Calculated properties

According to PBE, Pt4Ni4Pd3Si5 (space group Pm) (+1.5% shear strain between [010] and [001]) has a DOS near E_F (about ±0.4 eV) of 0.495 states/eV per atom.
At the PW91 level, TaNb2CO2 (space group Cm) (+1.5% uniaxial strain along [010]) shows a DOS near E_F (about ±0.2 eV) of 0.522 states/eV per atom.
At the PBEsol level, ordered Cd0.375Zn0.625S (space group P3m1) (uniaxially strained by +2% along [1-100]) shows an atomic volume of 21.4 Å³ per atom.
At the HSE06 level, a 2D slab of Sc2SeTe2 shows a computed E_g (direct) of 1.867 eV.
According to PBEsol, MnTe (space group Cmc2_1) (uniaxially strained by +0.75% along [010]) has an atomic volume of 29.1 Å³ per atom. As measured, unstrained MnTe (P63/mmc) has a volume of 24.89 Å³/atom (diffraction).
At the PET-OMat-S (machine-learned potential) level, GdRu2 (space group Fd-3m) (biaxially strained by -1.2% in the (001) plane) shows a total energy per atom referenced to zero strain of 0.492 meV atom⁻¹ and a mean biaxial stress (tension positive) of -0.323 GPa.
At the rev-vdW-DF2 level, ordered In0.25Ga0.75S (space group P3m1) (using the InGa3Se4 cell parameters) shows a m_h* (harmonic average over directions) of 0.566 mₑ.
According to r2SCAN, ordered In0.75Ga0.25Sb (space group R3m) has a crystal density of 5.556 g/cm^3, an average nearest-neighbor distance of 2.769 Å, a lattice parameter along the a axis of 4.564 Å, a c-axis lattice parameter of 44.79 Å and a mean Sb-site bond distance (CN = 4) of 2.797 Å.
According to LDA, Al2B3GaP6 (space group P3m1) has an atomic volume of 15.4 Å³ per atom.
At the r2SCAN+D3(BJ) level, B7InP8 (space group Pmm2) (P = 6 GPa) shows a computed band gap of 0.00 eV.
At the HSE06 level, a sheet of PbCl2 (+1% uniaxial strain along a shortest lattice vector, other dimensions held) shows an EA of 3.89 eV.
According to vdW-DF, hcp Al has a minimum optical phonon frequency ω_min at the Γ point (imaginary modes negative) of 117.9 cm-1.
At the PBEsol level, ordered Ge0.5Si2.5N4 (space group Pm) (biaxially strained by -3% in the (001) plane) shows a longest Si–X distance (X = first-shell neighbor) of 1.754 Å and an out-of-plane strain ε_⊥ for the (001) orientation of 2.221 %.
According to optB88-vdW, ordered AlSe0.625S0.375 (space group Pm) (remark: doubtful) has an electron effective mass of 0.49 mₑ.
At the PBE level, ordered Ta0.5Nb0.5B (space group R-3m) shows a ΔE_f of -0.64 eV per atom.
At the PBEsol level, O3TlY (space group R32) shows a bulk modulus B of 137 GPa.
At the r2SCAN level, AgCr6Li2O12 (space group P-3) shows a maximum spin magnetic moment on a single atom of 2.610 Bohr magnetons.
According to SevenNet-l3i5+D3(BJ) (machine-learned potential), GaAl2N3 (space group Immm) (-2% biaxial strain in the (001) plane) has a total energy per atom referenced to zero strain of 12.96 meV atom⁻¹ and a mean biaxial stress (tension positive) of -12.51 GPa.
At the PBE level, CuMn6Pt5 (space group Pmmm) (remark: doubtful) shows a ΔE_f of -0.26 eV per atom.
According to SevenNet-0 (machine-learned potential), ordered Mg3P0.5As1.5 (space group R-3m) (remark: without LO-TO splitting) has a highest-frequency Γ mode without LO–TO splitting of 317 cm-1.
According to PBE0, ordered Ge0.5Sn0.5C (space group P-6m2) has a computed E_g (direct) of 2.739 eV.
According to GFN1-xTB (tight binding), zinc-blende BP (space group F-43m) (uniaxially strained by -1.5% along [111]) (remark: without LO-TO splitting) has a highest-frequency Γ mode without LO–TO splitting of 804 cm-1. In experiments on unstrained BP (zinc blende, F-43m), the highest zone-centre phonon is 794 cm⁻¹ (300 K, Raman scattering).
According to PET-OMat-S+D3(BJ) (machine-learned potential), ordered Hg0.5Zn0.5S (space group P3m1) (+2% strain along the [11-20] axis, no transverse cell relaxation) has a total energy per atom referenced to zero strain of 2.399 meV atom⁻¹ and a longitudinal stress in uniaxial tension (+) or compression (−) of 1.657 GPa.
At the LDA level, GeN4Si2 (space group Pm) (biaxially strained by -1.2% in the (100) plane) shows a computed band gap of 3.93 eV.